First-principles data

Compound  Space group  System  Method  Average volume per atom [Å³ per atom]  expt.
YClBr2  C2/m  +0.75% biaxial strain in the (001) plane  LDA  31.7  -
rock-salt InP  Fm-3m  -2.25% uniaxial strain along [111]  GFN1-xTB (tight binding)  20.0  unstrained InP (F-43m): volume = 25.27 Å³/atom (diffraction)
cubic Laves phase Cr2Ta  -  -1% uniaxial strain along [111]  LAK  14.1  unstrained Cr2Ta (P63/mmc): volume = 14.11 Å³/atom (diffraction)
fcc Pt  -  +2% uniaxial strain along [111]  r2SCAN  15.4  unstrained Pt (Fm-3m): volume = 15.09 Å³/atom (diffraction)